* CaPbMoO5 (space group Imm2): rev-vdW-DF2 V/N 17.9 Å³ per atom
* BaYF5 (space group Immm): PET-MAD-S 1.6 (machine-learned potential) V/N 21.7 Å³ per atom
* LiOsF6 (space group R-3): hybrid DFT (HSE06) V/N 14.0 Å³ per atom
* CaPtGe (space group P213): r2SCAN+D3(BJ)+SOC V/N 22.0 Å³ per atom; vs lab value: CaPtGe (Pnma): volume 19.59 Å³/atom (diffraction)
* Ga2Al5N7 (space group C2/m): r2SCAN+D3(BJ)+SOC V/N 8.5 Å³ per atom
* BaBi2O6 (space group Fddd): r2SCAN+rVV10 V/N 17.1 Å³ per atom
* VMoGe4 (space group Cmme): hybrid DFT (HSE06) V/N 14.6 Å³ per atom
* La2LuNbO7 (space group Ama2): hybrid DFT (HSE06) V/N 14.1 Å³ per atom
* Bi3SbSe2Te4 (space group Pm): HSE06+D3 V/N 32.1 Å³ per atom
* MnPd5Ni6 (space group Pmm2): DFT-PBEsol V/N 12.5 Å³ per atom
* Cd5HgS3Se3 (space group Cm): PET-OMAD-S (machine-learned potential) V/N 26.5 Å³ per atom
* CoPtSe4 (space group P1): r2SCAN+rVV10 V/N 19.1 Å³ per atom
* SiTe (space group C2): r2SCAN+D3(BJ) V/N 30.8 Å³ per atom
* La3Pt2AuIn3 (space group P-62m): PET-OMat-S (machine-learned potential) V/N 24.9 Å³ per atom
* Zr3Ti2Al3 (space group C2): DFT-PBEsol V/N 18.3 Å³ per atom
* W2Co (space group I4/mcm): SevenNet-l3i5 (machine-learned potential) V/N 14.2 Å³ per atom